Calculated properties

## NbS2Se2V in P3m1, trigonal, pressure: 1.5 GPa
r2SCAN+rVV10 results
net magnetic moment: 0.16 μB/atom

## Se3Te5Ti3W in P3m1, trigonal, in the WMo3Se3Te5 lattice
rev-vdW-DF2 results
density of states within about 0.4 eV of the Fermi level: 0.646 states/eV per atom

## PTa in P-6m2, hexagonal
vdW-DF-C09 results
remark: without LO-TO splitting
highest zone-center phonon frequency: 368 cm-1
experiment: PTa (I41md): highest zone-centre phonon 411 cm⁻¹ (single crystal, Raman at room temperature)

## Al2As2Ga2PSb in Aem2, orthorhombic, -1.5% (010) biaxial strain
r2SCAN results
lattice constant a: 7.999 Å
lattice constant b: 8.196 Å
lattice constant c: 11.29 Å
density: 4.451 g/cm³
mean distance to the nearest neighbour: 2.425 Å
shortest distance from Ga to its first shell of neighbours: 2.417 Å

## KTiS2 in R-3m, -3% biaxial strain in the (11-20) plane
MACE-MPA-0 (machine-learned potential) results
volume: 20.2 Å³/atom

## Nb2ReS8Ta in P2/m, monoclinic
rev-vdW-DF2 results
density of states within about 0.4 eV of the Fermi level: 0.475 states/eV per atom

## CsMn2P2 in I4/mmm, tetragonal
PBEsol results
density of states within about 0.2 eV of the Fermi level: 0.659 states/eV per atom
spin polarisation near the Fermi level: -65.41 %
largest spin moment on one atom: 1.695 μB
experiment: ordered moment 2.94 μB (for Mn, at 3.5 K, by neutron diffraction, on a powder)

## CrTaTe4 in P2/m, monoclinic, +2% axial strain along [010] at fixed cross-section
rev-vdW-DF2 results
calculated band gap: 0.00 eV

## Cd2SnTi12Tl in P-6m2, hexagonal, in the Ti12In2TlSn lattice
PBEsol results
mean distance to the nearest neighbour: 2.881 Å
mean distance from the Cd site to its 12 nearest neighbours: 2.922 Å

## AlHf2LiO6 in Pmm2, orthorhombic, in the LiAlTi2O6 lattice
PBEsol results
mean electron effective mass: 0.50 m_e

## BrNiS in Pmmn, orthorhombic
vdW-DF results
bulk modulus: 27 GPa

## O5Ta2 in Pmmn, orthorhombic
r2SCAN results
remark: doubtful: it includes the strain energy of another functional's geometry
energy relative to the I4/mmm structure: -162.8 meV/atom